## epsilon-tantalum mononitride [P-62m, no. 189], +3% biaxial strain in (0001), no Poisson relaxation
rev-vdW-DF2 results
calculated energy band gap: 0.00 eV
experiment: unstrained TaN (ε, hexagonal, P-62m): band gap = 0 eV (a metal, no gap)

## β-molybdenum digermanide [I4/mmm, no. 139]
DFT-PBE results
remark: without LO-TO splitting
highest Γ-point phonon frequency: 256 cm^-1

## InScMn2O6 [P-3m1], -3.6% biaxial strain in the (0001) plane
LAK results
maximum spin magnetic moment on a single atom: 3.716 μB

## rhombohedral ordered Mg3Sb1.5As0.5 [R-3m, no. 166], under an applied pressure of 3 GPa
SevenNet-0 (machine-learned potential) results
cell volume per atom: 26.0 Å³/atom

## SiC [P3m1], +2% uniaxial strain along [0001]
RPBE results
directional harmonic mean hole mass ⟨1/mh*⟩⁻¹: 0.611 m₀
experiment: unstrained SiC (6H, P63mc): hole mass = 1 m_e

## rhombohedral Zn3CdS2Se2 [R3m, no. 160], biaxially strained by +1.2% in the (11-20) plane
DFT-r2SCAN results
remark: without LO-TO splitting
highest Γ-point phonon frequency: 326 cm^-1

## orthorhombic Cr2LaSr3O8 [Amm2, no. 38]
PBE+U results
magnetization M: 0.07 μ_B/atom

## tetragonal ordered Hf0.75Zr0.25N [I4/mmm, no. 139], biaxially strained by +2.4% in the (110) plane
DFT-PBE results
cell volume per atom: 12.2 Å³/atom

## hcp Ta [P63/mmc]
DFT-PBEsol results
density of states within about 0.2 eV of the Fermi energy: 1.229 states/eV per atom
avg. Fermi velocity vF: 5.185 10⁵ m/s

## hexagonal ordered In0.5Ga0.5S [P-6m2, no. 187]
PBEsol+D3(BJ) results
cell volume per atom: 22.5 Å³/atom

## tetragonal MgCaNH [I-4m2, no. 119]
PET-MAD-S 1.6 (machine-learned potential) results
C44: 61.74 GPa
isotropic Poisson ratio (VRH): 0.198
polycrystalline P-wave velocity: 7.629 km/s
speed of sound (shear waves, polycrystal): 4.681 km/s
Debye temperature derived from elastic moduli: 650.2 K

## rhombohedral lithium scandium oxide (LiScO2) [R-3m, no. 166]
rigid-ion Morse (force field) results
cell volume per atom: 10.2 Å³/atom

## cubic MnCd3O4 [Pm-3m, no. 221], under uniaxial strain of -4.5% in the [001] direction, other dimensions fixed
DFT-PBE results
calculated energy band gap: 0.00 eV

## triclinic Li3Te4TaO12 [P1, no. 1]
DFT-r2SCAN results
directional harmonic mean hole mass ⟨1/mh*⟩⁻¹: 2.551 m₀

## monoclinic HfSn2GeSi2N8 [Cm, no. 8], -0.8% uniaxial deformation along [001]
DFT-PBEsol results
cell parameter a: 10.30 Å
b lattice parameter: 6.079 Å
unit-cell edge length c: 5.956 Å
mass per unit volume: 7.084 g cm⁻³
⟨dNN⟩: 1.901 Å
shortest center-to-vertex distance in the Hf coordination polyhedron: 2.080 Å

## B2 RuV [Pm-3m, no. 221], biaxially strained by -2% in the (001) plane
DFT-PBE results
cell volume per atom: 13.5 Å³/atom
experiment: unstrained RuV (Pm-3m): volume = 13.50 Å³/atom (diffraction)

## tetragonal CdPbSe2 [P4/mmm, no. 123], under an applied pressure of 1.5 GPa
DFT-PBEsol results
cell volume per atom: 25.7 Å³/atom

## monoclinic GeSi2N4 [Pm, no. 6], under an applied pressure of 10 GPa
GLLB-SC results
electron band mass: 0.42 m₀

## LiNbO3-type magnesium metasilicate
DFT-PBEsol results
electron band mass: 0.39 m₀

## orthorhombic WV2TiN4 [Pmm2, no. 25], biaxially strained by +0.8% in the (001) plane
DFT-PBE results
cell parameter a: 2.841 Å
b lattice parameter: 5.500 Å
unit-cell edge length c: 4.845 Å
mass per unit volume: 8.547 g cm⁻³
⟨dNN⟩: 2.113 Å
shortest center-to-vertex distance in the W coordination polyhedron: 2.094 Å

## monoclinic SnGeBi4Se8 [C2/m, no. 12]
rev-vdW-DF2 results
mean distance between the Se site and its first-shell neighbors: 2.967 Å

## rhombohedral NbTaLi2O6 [R-3, no. 148], under uniaxial strain of +1.5% in the [0001] direction, other dimensions fixed
DFT-PBE results
⟨dNN⟩: 2.006 Å
shortest center-to-vertex distance in the Li coordination polyhedron: 2.026 Å
longest center-to-vertex distance in the Li coordination polyhedron: 2.026 Å

## hexagonal lanthanum(III) oxide, -1% uniaxial deformation along [0001]
DFT-PBE results
εs: 30.2
experiment: unstrained La2O3 (P-3m1): static permittivity = 30 (approximate value)

## stannite-type copper iron tin selenide, -1% uniaxial deformation along [110]
DFT-PBEsol results
magnetization M: 0.45 μ_B/atom

## orthorhombic Ti2SiGeO8 [Imm2, no. 44], biaxially strained by -3% in the (001) plane
DFT-r2SCAN results
longest center-to-vertex distance in the Ge coordination polyhedron: 1.905 Å
strain along the (001) plane normal: 2.206 %

## tetragonal Ru2CaSrO6 [I-42m, no. 121], +2% uniaxial deformation along [100]
SevenNet-0 (machine-learned potential) results
cell volume per atom: 12.3 Å³/atom

## CdS [P63mc], on the lattice of CdSe
PET-MAD-S 1.6 (machine-learned potential) results
C44: 17.25 GPa
isotropic Poisson ratio (VRH): 0.239
polycrystalline P-wave velocity: 3.704 km/s
speed of sound (shear waves, polycrystal): 2.170 km/s
Debye temperature derived from elastic moduli: 233.6 K
experiment: unstrained CdS (P63mc): longitudinal speed of sound = 4.5 km/s (single crystal, 300 K, piezoelectrically active mode), transverse speed of sound = 1.79 km/s; unstrained CdS (hexagonal, P63mc): C44 = 14.87 GPa (single crystal, 298 K), Poisson's ratio = 0.38 (polycrystal, 293 K), Debye temperature = 215 K

## monoclinic ordered InTe0.5Se0.5 [Cm, no. 8], ordered Cm structure with 48% unlike-atom pairs
PBE+D3 results
calculated energy band gap: 0.21 eV

## rhombohedral Sn3MoS8 [R-3m, no. 166], biaxially strained by +2% in the (0001) plane
PET-MAD-S 1.6 (machine-learned potential) results
strain energy per atom: 4.594 meV atom⁻¹
average in-plane stress (tensile positive): 1.504 GPa

## Mg2CdZn3O6 [Cm], -2.25% uniaxial strain along [001], other dimensions held
r²SCAN+D3(BJ) results
remark: doubtful
directional harmonic mean hole mass ⟨1/mh*⟩⁻¹: 0.933 m₀

## monoclinic chromium difluoride (CrF2) [P21/c, no. 14], +1.5% uniaxial deformation along [100]
LAK results
directional harmonic mean hole mass ⟨1/mh*⟩⁻¹: 5.362 m₀
maximum spin magnetic moment on a single atom: 3.746 μB
experiment: unstrained CrF2 (P21/c): ordered moment = 3.96 μB (for Cr, 4.2 K)

## cubic NiVSi [F-43m, no. 216], same cell size and shape as TaNiSi
DFT (LDA) results
density of states within about 0.2 eV of the Fermi energy: 1.458 states/eV per atom
avg. Fermi velocity vF: 1.180 10⁵ m/s
spin polarisation of the electronic states near the Fermi level: 82.99 %
maximum spin magnetic moment on a single atom: 0.742 μB